Simulation summary

| crystal | space group | case | expt. | theory | result |
|---|---|---|---|---|---|
| L10 ZnPd | P4/mmm | - | a = 2.899, c = 3.346 Å (diffraction) | DFT (PBEsol) | a-axis length 2.866 Å; lattice parameter c 3.344 Å; mass density 10.38 g/cm³; average nearest-neighbour interatomic distance 2.627 Å; minimum distance from Pd to its nearest neighbors 2.627 Å; distance from palladium to the furthest atom in its first coordination sphere 2.866 Å |
| orthorhombic CrGeTe2 | Pnnm | - | - | DFT (PBE) | a-axis length 6.799 Å; b-axis lattice constant 7.314 Å; lattice parameter c 4.098 Å; mass density 6.190 g/cm³; average nearest-neighbour interatomic distance 2.873 Å; minimum distance from Ge to its nearest neighbors 2.927 Å |
| h-Al2Ti | - | ε_[010] = -1%, uniaxial | Al2Ti (Cmmm): a = 3.959, b = 12.094 Å (diffraction, on the paper's own axes); unstrained Al2Ti (I41/amd): density = 3.512 g/cm³ (X-ray density) | DFT (PBE) | a-axis length 3.939 Å; b-axis lattice constant 12.03 Å; lattice parameter c 4.018 Å; mass density 3.554 g/cm³; average nearest-neighbour interatomic distance 2.723 Å; minimum distance from Al to its nearest neighbors 2.708 Å |
| rock-salt LiCl | Fm-3m | at 1.5 GPa | LiCl (Fm-3m) at ambient pressure: a = 5.14 Å (298 K); LiCl (rock salt, Fm-3m) at ambient pressure: density = 2.068 g/cm³ (295 K, X-ray density) | r2SCAN meta-GGA | a-axis length 5.025 Å; mass density 2.219 g/cm³; average nearest-neighbour interatomic distance 2.513 Å; minimum distance from Li to its nearest neighbors 2.513 Å; distance from lithium to the furthest atom in its first coordination sphere 2.513 Å; volumetric change -3.839 % |
| monoclinic Cd3Se3O10 | P2_1 | - | a = 8.303, b = 5.338, c = 10.848 Å (diffraction, on the paper's own axes) | DFT (PBEsol) | a-axis length 8.392 Å; b-axis lattice constant 5.375 Å; lattice parameter c 10.74 Å; mass density 5.314 g/cm³; average nearest-neighbour interatomic distance 1.800 Å; angle between the a and c axes of the conventional cell 108.7 degrees |
| EuCo4Al | P6/mmm | - | - | PBE+U | a-axis length 8.826 Å; lattice parameter c 3.980 Å |
| WTaCN | Pm | +4.5% biaxial strain in the (001) plane | - | r2SCAN meta-GGA | a-axis length 5.291 Å; b-axis lattice constant 3.057 Å; lattice parameter c 11.30 Å; mass density 14.20 g/cm³; average nearest-neighbour interatomic distance 2.225 Å; minimum distance from W to its nearest neighbors 2.177 Å |
| cubic WNa2O4 | Fd-3m | P = 10 GPa | WNa2O4 (spinel, Fd-3m) at ambient pressure: a = 9.13 Å (298 K) | DFT (PBE) | a-axis length 8.842 Å; mass density 5.646 g/cm³; average nearest-neighbour interatomic distance 1.932 Å; minimum distance from Na to its nearest neighbors 2.284 Å; distance from sodium to the furthest atom in its first coordination sphere 2.284 Å; volumetric change -12.65 % |